formula; space group; case; method; remark; result; experiment
Hf6CuZn5; No. 12; -; r²SCAN; -; "cell parameter a 8.017 angstrom; lattice constant b 13.87 angstrom; unit-cell edge length c 4.622 angstrom"; -
B2 PdCu; -; Mo(Pd), 1 in 16; PBEsol; -; "cell parameter a 2.963 angstrom; mean dopant-site bond length (CN = 8) 2.578 angstrom; change in average atomic volume 0.073 %"; -
Bi4Sb2Se3Te6; P3m1; P substituting for Se (site 3 of 3), 1 in 9; r²SCAN+D3(BJ); -; "cell parameter a 4.256 angstrom; unit-cell edge length c 30.36 angstrom; mean dopant-site bond length (CN = 6) 2.959 angstrom; change in average atomic volume -1.558 %"; -
Sr2Ga3; No. 63; -; r²SCAN; -; "cell parameter a 4.798 angstrom; lattice constant b 26.89 angstrom; unit-cell edge length c 4.321 angstrom; ρ 4.580 g/cm^3; mean NN distance 2.858 angstrom; average distance between Ga and its 2 nearest neighbours 2.516 angstrom"; -
Ba2ZnAl2; No. 12; Hg(Zn), 1 in 7; r²SCAN; -; "cell parameter a 8.356 angstrom; lattice constant b 10.46 angstrom; unit-cell edge length c 4.365 angstrom; mean dopant-site bond length (CN = 4) 2.660 angstrom; change in average atomic volume 0.558 %"; -
SrB2S4; No. 148; -; PBEsol; -; "cell parameter a 8.598 angstrom; unit-cell edge length c 21.45 angstrom"; a = 8.605, c = 21.542 Å (diffraction)
La4IrSe2S; No. 10; Te(Se) (site 2 of 2), 1 in 8; r²SCAN; -; "cell parameter a 7.501 angstrom; lattice constant b 4.206 angstrom; unit-cell edge length c 7.595 angstrom; mean dopant-site bond length (CN = 6) 3.295 angstrom; change in average atomic volume 1.255 %"; -
MnIr2Ni6; No. 2; -; r²SCAN; not the ground state; "cell parameter a 4.408 angstrom; lattice constant b 4.470 angstrom; unit-cell edge length c 5.690 angstrom; ρ 12.35 g/cm^3; mean NN distance 2.475 angstrom; shortest interatomic contact 2.433 angstrom"; -
shcherbinaite (vanadium pentoxide); -; -; r²SCAN; -; "cell parameter a 3.550 angstrom; lattice constant b 11.59 angstrom"; a = 3.571, b = 11.544, c = 4.383 Å (diffraction, on the paper's own axes)
V3Mo5; No. 123; W(V) (site 1 of 2), 1 in 12; r²SCAN; -; "cell parameter a 3.092 angstrom; unit-cell edge length c 12.34 angstrom; mean dopant-site bond length (CN = 8) 2.691 angstrom; change in average atomic volume 0.684 %"; -
InGaPSb; P3m1; -; r²SCAN; -; "cell parameter a 4.242 angstrom; unit-cell edge length c 6.986 angstrom"; -
MoPtNi4; F-43m; Co substituting for Ni, 1 in 16; r²SCAN; -; "cell parameter a 6.570 angstrom; mean dopant-site bond length (CN = 6) 2.316 angstrom; change in average atomic volume -0.129 %"; -
Sc3ZnN; No. 74; -; r²SCAN; -; "cell parameter a 6.210 angstrom; lattice constant b 8.728 angstrom; unit-cell edge length c 6.176 angstrom"; -
MnFePt2Ni4; No. 12; -; r²SCAN; -; "cell parameter a 5.414 angstrom; lattice constant b 5.414 angstrom; unit-cell edge length c 7.335 angstrom"; -
ZrTa4C3; No. 194; Sn(Ta) (6-fold site), 4.17% Sn; r²SCAN; -; "cell parameter a 3.143 angstrom; unit-cell edge length c 25.77 angstrom; mean dopant-site bond length (CN = 6) 2.273 angstrom; change in average atomic volume 0.570 %"; -
TiPt7; No. 12; Zr(Ti), 1 in 4; r²SCAN; -; "cell parameter a 5.567 angstrom; lattice constant b 5.566 angstrom; unit-cell edge length c 8.397 angstrom; mean dopant-site bond length (CN = 12) 2.791 angstrom; change in average atomic volume 1.083 %"; -